Simulation summary

orthorhombic BaCl2 (space group Pnma), (011) surface by DFT-r2SCAN → VBM depth below vacuum 7.32 eV
KLaTcO₄ (space group P4/nmm), double counting: following, kelvin: 600 by PBEsol+DMFT at 600 K with no U on the anions → proportion of states on the magnetic ions at the poorer edge of the DMFT band gap, defined as 0 if the gap is absent or set by a broad band 0.0 %
(AsCl3)2(Cl2)2(Br2Cl2) (space group P-1) by PBE+D3 → magnetic moment per atom 0.00 Bohr magnetons per atom
MgGa (space group P4/mmm) by DFT-PBE → magnetic moment per atom 0.00 Bohr magnetons per atom
Cs3La3Sb4 (space group I-43d) by r2SCAN+rVV10 → volume 41.8 Å³ per atom
siderite (iron carbonate) by DFT-PBE → heat of formation -1.17 eV/atom; vs experimental value: formation enthalpy = -740.57 kJ/mol, or -1.5351 eV/atom (siderite, 298 K)
Y₂NiFeO₆ (space group P2₁/c) by r2SCAN+U → largest atomic magnetic moment 3.72 μ_B, saturation magnetization 0.64 T, absolute DOS spin polarization at E_F 100 %, ferromagnetic stabilization energy relative to the lowest competing magnetic order 15 meV per magnetic atom
Mg₂NiMnO₄ (space group P4/mmm) by DFT-PBE → density 4.78 g/cm^3, energy relative to the most stable decomposition products 204 meV atom⁻¹, cohesive energy 4.83 eV/atom, D(E_F) 0.31 per eV per atom
Cu3SbSe3 (space group R-3) by r2SCANh → volume 21.5 Å³ per atom; vs experimental value: Cu3SbSe3 (Pnma): volume = 20.70 Å³/atom (diffraction)
KPd2Br5 (space group Fdd2) by r2SCAN+rVV10 → magnetic moment per atom 0.00 Bohr magnetons per atom
KLiSO4 (space group R3) by DFT-HSE06 → volume 14.9 Å³ per atom; vs experimental value: KLiSO4 (P63): volume = 14.12 Å³/atom (diffraction)
zirconium triiodide (ZrI₃) (space group P6₃/mcm) by r2SCAN+D3 → volume 38.3 Å³ per atom; vs experimental value: volume = 37.78 Å³/atom (diffraction)
CaLa₂P₂ (space group I4/mmm) by DFT-r2SCAN → largest atomic magnetic moment 0.02 μ_B, saturation magnetization 0.02 T, absolute DOS spin polarization at E_F 56 %, ferromagnetic stabilization energy relative to the lowest competing magnetic order 4 meV per magnetic atom
RbCuCl₄ (space group C2/c) by DFT-r2SCAN → magnetic moment per atom 0.00 Bohr magnetons per atom
Ni₁₀O₁₁ (space group C2/m) by r2SCAN+U → volume 10.0 Å³ per atom
CsCr₂F₆ (space group I4₁/amd) by r2SCAN+U → density 4.04 g/cm^3, energy relative to the most stable decomposition products 9 meV atom⁻¹, D(E_F) 0.15 per eV per atom
SrZnSbH (space group Cm) by DFT-HSE06 → heat of formation -0.69 eV/atom
Cs₃Tl₂Cl₅ (space group Cmmm) by r2SCAN+rVV10 → heat of formation -1.88 eV/atom
Rb3SbAs6 (space group R3) by DFT-r2SCAN → magnetic moment per atom 0.00 Bohr magnetons per atom
YCd₂ (space group I4/mmm) by DFT-r2SCAN → density 7.25 g/cm^3, cohesive energy 2.41 eV/atom, D(E_F) 0.501 per eV per atom
RbBiO₂ (space group C2/c) by DFT-HSE06 → calculated energy gap 3.06 eV
V2CH (space group P-3m1) by DFT-r2SCAN → volume 8.3 Å³ per atom
SrTm4C2O3 (space group R-3m) by DFT-r2SCAN (remark: 4f levels left out) → calculated E_g^dir 0.39 eV
BaCuSb (space group P6₃/mmc) by DFT-PBEsol → volume 28.0 Å³ per atom
calcium fluoroberyllate (CaBeF₄) (space group P6₄22) by DFT-PBE → magnetic moment per atom 0.00 Bohr magnetons per atom
CsAgBr₂ (space group Cmcm) by DFT-PBE → heat of formation -1.09 eV/atom
Rb₅SbO₄F₂ (space group Amm2) by r2SCAN+rVV10 → volume 22.2 Å³ per atom
UMo2B6 (space group Immm) by DFT-r2SCAN → heat of formation -0.51 eV/atom
Ba₃In₂O₆ (space group I4/mmm) by DFT-r2SCAN → heat of formation -2.41 eV/atom
Tl₂Zr(BO₃)₂ (space group P3̄) by r2SCAN+rVV10 → bulk modulus B 36 GPa
chromium(II) chloride (CrCl₂) (space group P4/mbm), double counting: following, kelvin: 600 by PBEsol+DMFT at 600 K → proportion of states on the magnetic ions at the poorer edge of the DMFT band gap, defined as 0 if the gap is absent or set by a broad band 66 %, average long-lived magnetic moment of the Cr atoms from DMFT 4.0 μ_B
MgCd₂ZnPo₄ (space group I4̄2m), start: HSE06 by G0W0 from HSE06 → lowest direct HSE06+G0W0 bandgap 0.97 eV, difference between the lowest direct and fundamental band gaps (E_dir − E_g) from G₀W₀ on top of HSE06 0.00 eV